Calculations on SO2 (Aea2, no. 41) (under 1 GPa pressure) with DFT-LDA yield a volume of 13 Å³/atom. In the lab, SO2 (Aea2) at ambient pressure shows a volume of 18.45 Å³/atom (143 K, diffraction).

With GGA-PBEsol, we obtain for Cd4SSe2Te (P4/mmm) a volume of 23 Å³/atom.

Calculations on BaCu2SiSe4 (I222, no. 23) (uniaxial [100] strain of -0.8%) with SevenNet-0 (machine-learned potential) yield a volume of 26 Å³/atom.

Calculations on Ca2AlGaSn2H2 (P3m1, no. 156) with MACE-MPA-0 (machine-learned potential) yield a volume of 20 Å³/atom.